Calculated properties

Q: What does vdW-DF-cx give for rubidium lithium chromium oxide (RbLi2CrO4) [#121] (AFM, alternating (110) planes)?
A: The magnetic moment per atom is 0.0 μB per atom.

Task: estimate the LAK result for CSe2 [#164].
Answer: electronic density of states near the Fermi level (within about 0.2 eV) 0.568 states/eV per atom and average Fermi velocity 6.255 10⁵ m/s

Q: What does hybrid DFT (HSE06) give for BaSr3SeTe3 [#38]?
A: The maximum distance from Ba to its first-shell neighbors is 3.464 angstrom.

Q: What does r2SCAN+SOC give for Hf2ZrTaW4Si4 [Amm2]?
A: The enthalpy of formation is -0.4 eV/atom.

Q: What does hybrid DFT (HSE06) give for Hf4TiSe8Te2 [P3m1]?
A: The calculated energy gap is 0.0 eV.

Q: What does DFT (r2SCAN) give for lead hafnium oxide (PbHfO3) [#46]?
A: The V/N is 15 Å³/atom.
As measured, PbHfO3 (Pbam) has a volume of 14.12 Å³/atom (diffraction).

Task: estimate the LAK result for strontium lanthanum lead oxide (SrLa2PbO6) [#148].
Answer: enthalpy of formation -2.8 eV/atom

Q: What does DFT (LDA) give for barium nickel fluoride (BaNiF6) [#166]?
A: The enthalpy of formation is -2.8 eV/atom.

Q: What does vdW-DF3-opt1 give for Cs2NaAsF6 [#225]?
A: The V/N is 17 Å³/atom.

Q: What does WC give for gold copper oxide (AuCuO) [#11] (remark: doubtful: the gap is so narrow that the bands may be crossed or inverted)?
A: The calculated direct gap Eg,dir is 0.145 eV.

Task: estimate the PET-OMAD-S (machine-learned potential) result for Cs2SiH6 [Fm-3m] (remark: without LO-TO splitting).
Answer: highest optical phonon frequency at Γ 1733 cm⁻¹

Q: What does PBEsol+DMFT give for intermetallic Co2Ni3Al3 [#123]?
A: The largest lasting magnetic moment of any d shell in the paramagnetic regime is 0.430 μB, the largest equal-time local magnetic moment of any d shell is 1.435 μB and the mass enhancement m*/m is 1.672.

Task: estimate the PET-OMAD-S (machine-learned potential) result for B4P2NSb [P3m1].
Answer: min. optical phonon freq. at Γ (imag. as negative) 83.16 cm⁻¹

Q: What does DFT (r2SCAN) give for Ru5Ni2Si2Ge2 [#156]?
A: The electronic density of states near the Fermi level (within about 0.4 eV) is 0.723 states/eV per atom.

Q: What does r2SCAN+rVV10 give for SbPbF7 [P-1]?
A: The V/N is 14 Å³/atom.

Task: estimate the PET-OMAD-S (machine-learned potential) result for PbMgSSe [#10].
Answer: V/N 24 Å³/atom